DFT-PBEsol predicts that monoclinic YInGe2O7 [C2] (+2% biaxial strain parallel to (001)) has an energy relative to the unstrained structure of 5.662 meV/atom and a mean biaxial stress (tension positive) of 3.355 GPa. DFT-PBEsol gives orthorhombic Ta-Nb-Pt compound Ta3Nb5Pt2 [Amm2] (applied [010]–[100] shear of +1.2%) a mean density of states in a window of roughly ±0.2 eV centred on EF of 1.068 states/eV per atom, an energy relative to the unstrained structure of 0.478 meV/atom and a shear component of the stress tensor of 0.831 GPa. DD-r²SCANH gives chalcostibite CuSbS2 [Pnma] (-0.8% biaxial strain parallel to (001)) a calculated direct band gap of 1.622 eV. Experimentally, unstrained CuSbS2 (Pnma) has a smallest direct gap of 1.6 eV (300 K, optical absorption). PET-OMAD-S (machine-learned potential) predicts that trigonal BaMgAg2V2O8 [P-3] (uniaxial strain ∥ [1-100]: +0.75%) has an atomic volume of 13.4 Å^3/atom. MACE-MPA-0 (machine-learned potential) gives orthorhombic NaTl3Br4 (sodium thallium bromide) [Cmmm] (uniaxial strain ∥ [010]: +3%) an energy relative to the unstrained structure of 2.905 meV/atom and a uniaxial normal stress (compression negative) of 0.795 GPa. MS2 predicts that zinc-blende BP [F-43m] has a calculated direct band gap of 4.218 eV. In the lab, BP (F-43m) shows a smallest direct gap of 4.25 eV (film, photo- and electroreflectance). MS2 predicts that hexagonal KIrO2 (potassium iridium oxide) [P63/mmc] (remark: doubtful: it includes the strain energy of another functional's geometry) has a ΔHf of -0.91 eV atom⁻¹. rVV10 predicts that trigonal V2Mo2SSe7 [P3m1] has a magnetization M of 0.16 μB per atom. WC gives orthorhombic Ti6N (titanium nitride) [Cmmm] a mean density of states in a window of roughly ±0.2 eV centred on EF of 0.802 states/eV per atom. DFT-PBEsol predicts that GaS [Pnnm] has a crystal density of 4.246 g/cm³ and a unit-cell parameter c of 3.641 Å. When GaS (P63/mmc) is measured, the density is 3.86 g/cm³ (298 K). DFT-PBEsol predicts that hexagonal TaOsP (tantalum osmium phosphide) [P-62m] has an atomic volume of 14.2 Å^3/atom. DFT (r2SCAN) predicts that cubic Sc-Ag-Cu-Al compound ScAgCuAl [F-43m] has a mean density of states in a window of roughly ±0.2 eV centred on EF of 0.375 states/eV per atom, a mean magnitude of the group velocity on the Fermi surface of 6.024 10⁵ m/s, an orientationally averaged unscreened plasma frequency of 5.006 eV and a ρ × λ (directional average) of 13.27 10⁻¹⁶ Ω m². DFT-PBEsol gives rhombohedral RaPdBr6 (radium palladium bromide) [R-3m] a Hill shear modulus of 9.87 GPa, a polycrystalline Young's modulus (Hill) of 25.75 GPa, a C11 of 26.50 GPa, a C12 of 14.13 GPa, a C13 of 18.84 GPa and a C33 of 56.95 GPa. DFT (r2SCAN) predicts that V2GaC [P63/mmc] has a mean density of states in a window of roughly ±0.2 eV centred on EF of 0.564 states/eV per atom. r²SCAN+D3(BJ)-ATM predicts that orthorhombic Mg2Cd3S5 (magnesium cadmium sulfide) [Imm2] has an atomic volume of 24.0 Å^3/atom. DFT-PBEsol gives hexagonal Nd2AuZnSi2 (neodymium gold zinc silicide) [P-6m2] an atomic volume of 21.1 Å^3/atom.